| Crystal | Space group | Theory | Remark | Result | experiment |
|---|---|---|---|---|---|
| pyrochlore neodymium zirconate | - | HSE06+D3 | - | E_f -3.7 eV per atom | formation enthalpy -967.24 kcal/mol, or -3.8131 eV/atom (298 K) |
| silver tungstate | Pnn2, orthorhombic | PBE+D3 | without LO-TO splitting | highest phonon wavenumber at q = 0 (without LO–TO splitting) 858 cm^-1 | Ag2WO4 (Fd-3m): highest zone-centre phonon 912 cm⁻¹ (powder, micro-Raman) |
| Hg₃AsS₄Br | P6₃mc, hexagonal | rVV10 | - | lattice parameter a 7.643 Å; c 9.263 Å | a = 7.43, c = 9.364 Å (hexagonal) |
| indium(I) iodide | Cmcm, orthorhombic | r²SCAN0 | - | E_f -0.6 eV per atom | formation enthalpy -116.3 kJ/mol (298 K) |